DFT results

- ZrCuAl4 in Cmme: DFT (PBE) density of states N(E) averaged over approximately E<sub>F</sub> ± 0.4 eV 0.548 states/eV per atom
- ordered SnSe<sub>0.75</sub>Te<sub>0.25</sub> in #166: DFT (PBEsol) average volume per atom 27 Å^3/atom
- beta-Fe<sub>2</sub>PO<sub>5</sub> in #141, P = 10 GPa: DFT (PBEsol) average volume per atom 10 Å^3/atom [lab value: Fe2PO5 (I41/amd) at ambient pressure: volume = 11.13 Å³/atom (17 K, diffraction)]
- Pd<sub>4</sub>AuCuSn<sub>2</sub> in #38: PET-OMat-S (machine-learned potential) (remark: without LO-TO splitting) highest phonon wavenumber at q = 0 (without LO–TO splitting) 179 cm⁻¹
- ordered Sc<sub>0.75</sub>Al<sub>0.25</sub>N in #6: HSE06 hybrid DFT calculated band gap E<sub>g</sub> 2.2 eV
- tetragonal PbO: DFT-LDA (remark: without LO-TO splitting) highest phonon wavenumber at q = 0 (without LO–TO splitting) 429 cm⁻¹
- HfTi3Si4 in Pm, +0.5% biaxial strain in the (001) plane: DFT (PBEsol) average volume per atom 15 Å^3/atom
- Co3NiSi8 in Cmmm, +1% uniaxial strain along [100]: DFT (PBE) average volume per atom 13 Å^3/atom